crystal & space group & system & theory & remark & result & observed \\
\hline
MnCoPtNi & Pmmm & - & MACE-MPA-0 (machine-learned potential) & - & cell volume per atom 12.9 A^3/atom & - \\
LiPdGa2 & Fm-3m & at 5 GPa & PET-OMat-S (machine-learned potential) & - & cell volume per atom 14.0 A^3/atom & LiPdGa2 (Fm-3m) at ambient pressure: volume 13.87 Å³/atom (diffraction) \\
TaW$_3$N$_4$ & Amm2 & - & PBE & - & density of electronic states g(E) within roughly 0.2 eV on either side of the Fermi level 0.475 states/eV per atom & - \\
TiNbSi$_4$ & F222 & +1% biaxial strain in the (100) plane & PBEsol & - & longest Nb bond length in the first coordination shell 2.819 angstrom; lattice strain Δd/d$_0$ of the (100) planes -0.348 % & - \\
ordered Ge$_{0.5}$Si$_{0.5}$O$_2$ & Cmmm & +2% biaxial strain in the (001) plane & PBEsol & - & longest O bond length in the first coordination shell 1.977 angstrom; lattice strain Δd/d$_0$ of the (001) planes -1.066 % & - \\
ordered Sn$_{0.25}$Ge$_{0.25}$Si$_{0.5}$O$_2$ & Pm & -1.5% biaxial strain in the (001) plane & SevenNet-l3i5+D3(BJ) (machine-learned potential) & - & cell volume per atom 9.2 A^3/atom & - \\
SrAlSnH & P3m1 & - & GW (G₀W₀@PBE) & - & calculated electronic band gap 1.02 eV & - \\
Sr3Hf2RuO9 & P4/mmm & on the lattice of Sr3Ti2RuO9 & LDA & - & magnetization M 0.00 μ_B/atom & - \\
ordered W$_{0.5}$Mo$_{0.5}$SeTe & P3m1 & +6.75% shear strain between [11-20] and [0001] & optB88-vdW & - & calculated electronic band gap 0.72 eV & - \\
ordered MgSn$_{0.5}$Si$_{0.5}$N$_2$ & I$\bar{4}$ & +0.75% biaxial strain in the (100) plane & PET-OMat-S (machine-learned potential) & - & cell volume per atom 12.6 A^3/atom & - \\
Bi2SSeTe & R3m & R3m order with 50% unlike pairs & MACE-MPA-0 (machine-learned potential) & doubtful: it includes the strain energy of another functional's geometry & formation energy -0.33 eV atom⁻¹ & - \\
ordered Ga$_{0.4}$Al$_{0.6}$P$_{0.6}$As$_{0.4}$ & Cm & -4.5% biaxial strain in the (100) plane & PBE & doubtful & direction-averaged hole mass m$_h$ (harmonic mean) 0.250 mₑ & - \\
MoSeTe & - & ultrathin sheet & r2SCAN & doubtful & conduction band minimum below the vacuum level 3.37 eV & - \\
lonsdaleite (carbon) & - & -2% biaxial strain in the (0001) plane & GW (G₀W₀@PBE) & - & calculated lowest direct bandgap 6.599 eV & unstrained C (diamond, Fd-3m): smallest direct gap 7.3 eV \\
ordered Ge$_{0.3125}$Si$_{0.6875}$ & Pm & -2% biaxial strain in the (010) plane & r2SCAN & doubtful: the gap is so narrow that the bands may be crossed or inverted & calculated electronic band gap 0.10 eV & - \\
ordered Ba$_{0.5}$Sr$_{0.5}$CrO$_3$ & Fm$\bar{3}$m & +3% biaxial strain in the (001) plane & PBE & doubtful: differences from other cells or methods may come from unequal k-meshes, smearings or other settings & maximum site-projected spin moment 1.412 μB & - \\
AsSbSeTe$_2$ & - & ultrathin sheet & HSE06 & doubtful & ionization potential 4.89 eV & - \\
Eu$_{12}$Co$_6$Sn & Im$\bar{3}$ & - & PBE+U & - & magnetization M 4.32 μ_B/atom & - \\
SiSSe & P3m1 & - & PBE+D3(BJ) & - & VRH shear modulus G 31.63 GPa; polycrystalline Young's modulus (Hill) 76.73 GPa; C$_{12}$ 41.52 GPa; C$_{13}$ 8.82 GPa; C$_{33}$ 37.26 GPa & - \\
vanadium(III) oxybromide & - & ultrathin sheet, on the lattice of TiOBr & PBEsol & - & magnetization M 0.67 μ_B/atom & - \\
TiNb$_7$N$_8$ & Pmmm & - & MACE-MPA-0 (machine-learned potential) & - & cell volume per atom 10.8 A^3/atom & - \\
MgYAuPb & F$\bar{4}$3m & +1% biaxial strain in the (001) plane & AM05 & - & cell volume per atom 22.8 A^3/atom & - \\
TaNbCo$_3$Ga & P$\bar{6}$m2 & -0.8% uniaxial strain along [0001] & PBE & - & lattice constant a 4.918 angstrom; cell length c 7.610 angstrom; density 10.84 g/cm³; mean nearest-neighbor separation 2.494 angstrom; shortest Ga–neighbor distance in the first coordination shell 2.405 angstrom; longest Ga bond length in the first coordination shell 2.409 angstrom & - \\
SrCo$_3$O$_4$ & Pm$\bar{3}$m & - & HSE06 & - & magnetization M 1.12 μ_B/atom & - \\